Calculations on a (11-20)-cut slab of Co$_3$PtRh (about 8 Å thick, with Ir for the outermost Rh) with PBEsol yield a work function of 4.85 eV.

With HSE06, we obtain for an Al$_3$Fe$_4$Ta(110) slab [P4/mmm, no. 123] (8.3 Å film) a density of states within about 0.2 eV of the Fermi level of 0.312 states/eV per atom, a spin polarisation near the Fermi level of 9.42 % and a largest spin moment on one atom of 2.871 μB.

Calculations on ZrPtGa2 [Pnma] with SOGGA11 yield a density of states within about 0.4 eV of the Fermi level of 0.253 states/eV per atom.

Calculations on Ge$_3$I$_2$S$_2$ [C2/m, no. 12] with LDA yield a mean electron effective mass of 0.19 m_e.

With BEEF-vdW, we obtain for Se$_8$Si$_3$Sn [C2, no. 5] a formation energy of -0.39 eV/atom.

With r²SCAN, we obtain for a neutral Co vacancy defect (9-fold site) in Co$_{12}$Hf$_2$Si$_7$ [P-6, no. 174] (42-atom cell) (remark: doubtful: the moment doesn't fit the electron count, so bands are partly filled on this k-mesh) a net spin moment of the cell of 10.36 μB and a largest spin moment on one atom of 1.357 μB.

Calculations on AgAuInY [Imm2, no. 44] with HSE06 yield a calculated band gap of 0.00 eV.

With PBEsol+SOC, we obtain for monoclinic HO$_2$Tb a largest spin moment on one atom of 5.756 μB and a largest orbital moment on one atom, in size of 1.480 μB. Measurements on HO2Tb (P21/m) find an ordered moment of 8.02 μB (for Tb, at 4.2 K, by neutron diffraction, on a powder).

With PBEsol, we obtain for BeCN2 [I-4m2] a calculated widest gap near the Fermi level of 3.546 eV and a calculated gap between filled and empty levels of 3.546 eV.

Calculations on an AgCo(11-20) slab [P3m1, no. 156] (5.4 Å film) with r²SCAN yield a density of states within about 0.2 eV of the Fermi level of 0.565 states/eV per atom, a spin polarisation near the Fermi level of -35.98 % and a largest spin moment on one atom of 2.124 μB.

With PBEsol, we obtain for a neutral N interstitial defect in PSb$_3$Zr$_5$ [P6$_3$/mcm, no. 193] (36-atom cell) a density of states within about 0.4 eV of the Fermi level of 0.536 states/eV per atom.

With r²SCAN, we obtain for C incorporated on the N sublattice (next to 1 Al, 3 Sc and 2 Y) in AlN$_6$Sc$_4$Y [Cm, no. 8] (1 in 12) a calculated widest gap near the Fermi level of 0.278 eV and a calculated gap between filled and empty levels of 0.000 eV.

With r2SCAN+rVV10, we obtain for In incorporated on the Pd sublattice in Ba$_8$CuPd$_3$ [R-3m, no. 166] (1 in 6) a density of states within about 0.4 eV of the Fermi level of 0.855 states/eV per atom.

With PET-OMAD-S (machine-learned potential), we obtain for a neutral As self-interstitial in As$_4$Te$_3$ [C2/m, no. 12] (42-atom cell, As-rich) (remark: doubtful: it includes the strain energy of another functional's geometry) a formation energy of 1.04 eV.

Calculations on a sheet of 4H-AgI [P63mc] (4 layers) with optPBE-vdW (remark: doubtful) yield an electron affinity of 4.21 eV.

Calculations on an Ag$_2$O$_2$Pd(110) slab [C2/m, no. 12] (11.3 Å film) with HSE06 yield an ionization energy of 6.07 eV.

With rev-vdW-DF2, we obtain for a N$_2$ScY(001) slab [I4$_1$/amd, no. 141] (13.9 Å film) an ionization energy of 3.54 eV.

Calculations on a neutral P interstitial in Y4P3Se [I4/mmm] (32-atom cell) with HSE06 yield a density of states within about 0.4 eV of the Fermi level of 0.210 states/eV per atom.

Calculations on Hg$_2$MgS$_3$ [Imm2, no. 44] with revTPSS (remark: doubtful: it includes the strain energy of another functional's geometry) yield a formation energy of -0.54 eV/atom.

Calculations on an In$_3$Sc$_2$(100) slab [P4/m, no. 83] (3.5 Å film) with PET-OMAD-S (machine-learned potential) yield a surface energy of 1.14 J/m2.

Calculations on an isolated sheet of Bi$_2$S$_3$Sb$_2$Te$_3$ with TASK yield an electron affinity of 4.08 eV.

With r²SCAN, we obtain for Ga incorporated on the Co sublattice in CoFe$_3$Nb$_2$ [R-3m, no. 166] (1 in 4) a density of states within about 0.4 eV of the Fermi level of 1.009 states/eV per atom, a spin polarisation near the Fermi level of 20.46 %, a net spin moment of the cell of 33.32 μB and a largest spin moment on one atom of 2.564 μB.

Calculations on a neutral Zr vacancy defect (6-fold site) in N$_3$ZnZr$_4$ [P6$_3$/mmc, no. 194] (48-atom cell, from the pure elements) with r²SCAN yield a formation energy of 3.81 eV.

Calculations on a neutral Cd vacancy defect (site 5 of 6) in Cd$_2$SeTe [Pmm2, no. 25] (24-atom cell, from the pure elements) with PBEsol (remark: doubtful) yield a formation energy of 2.48 eV.